Simulation summary

Within r2SCAN meta-GGA, Y2PdAg in P4/mmm is found to have a mean atomic volume of 22.6 Å^3/atom. Within CAM-B3LYP, delafossite silver gallium oxide in R-3m, #166 is found to have a theoretical energy band gap of 5.16 eV. In experiments on it, the band gap is 2.5 eV (3-layer polytype, powder, diffuse reflectance). Within PET-MAD-S 1.6 (machine-learned potential), Zr<sub>2</sub>TiZn in P4<sub>2</sub>/mmc, #131 is found to have a bulk elastic modulus of 93 GPa. Within rVV10, BiSb<sub>3</sub>STe<sub>5</sub> in Pm, #6 (+1.2% uniaxial strain along [001]) (remark: doubtful: differences from other cells or methods may come from unequal k-meshes, smearings or other settings) is found to have a lowest Γ-point phonon frequency excluding acoustic modes (imaginary reported as negative) of 31.40 cm-1. Within HSE06+D3(BJ), WSTe in R3m, #160 (at 4.5 GPa) is found to have a theoretical energy band gap of 0.84 eV. Sn<sub>4</sub>MgS<sub>5</sub> in R-3m, #166 was studied in N12, where its mean atomic volume equals 22.7 Å^3/atom. CaSc<sub>2</sub>Pd<sub>3</sub> in P4/mmm, #123 (on the lattice of CaSc2Ni3) was studied in HSE06 hybrid DFT, where its density of electronic states g(E) within roughly 0.2 eV on either side of the Fermi level equals 0.471 states/eV per atom. Within r2SCAN meta-GGA, ordered MgZr<sub>0.5</sub>Ti<sub>0.5</sub>O<sub>3</sub> in C2/m, #12 (remark: doubtful) is found to have an effective mass of electrons of 1.01 m0. Within DFT (PBEsol), ZrCu<sub>2</sub>Hg in Fm-3m, #225 is found to have a density of electronic states g(E) within roughly 0.2 eV on either side of the Fermi level of 0.335 states/eV per atom and a Fermi velocity averaged over the Fermi surface of 5.609 10⁵ m/s. Within AM05, SnGe<sub>2</sub>Se<sub>6</sub> in C2/c, #15 is found to have an effective mass of electrons of 0.26 m0. Within r2SCAN meta-GGA, Rb<sub>2</sub>GaScO<sub>4</sub> in P2/m, #10 (remark: without LO-TO splitting) is found to have an ω<sub>max</sub>(Γ) of 554 cm-1. Within DFT-LDA, ScAgCd<sub>2</sub> in Fm-3m, #225 (on the lattice of ScAgZn2) is found to have a density of electronic states g(E) within roughly 0.2 eV on either side of the Fermi level of 0.334 states/eV per atom and a Fermi velocity averaged over the Fermi surface of 6.229 10⁵ m/s. Within PET-OMat-S (machine-learned potential), SnPb<sub>5</sub>Si<sub>2</sub> in I-4, #82 is found to have a formation energy from the elements of 0.35 eV atom⁻¹. BaCa<sub>2</sub>FeO<sub>5</sub> in Immm, #71 was studied in DFT (PBEsol) (remark: doubtful: the k-mesh, or the interpolation on it, may be too coarse), where its net magnetization equals 0.31 μB per atom. Within HSE06 hybrid DFT, MgZnSi2Sb3P in P1 is found to have a longest Si–neighbour distance in the first coordination sphere of 2.599 angstrom. Within MACE-MPA-0 (machine-learned potential), Co<sub>6</sub>Zn<sub>3</sub>SiGe<sub>2</sub> in Cmmm, #65 is found to have a bulk elastic modulus of 184 GPa.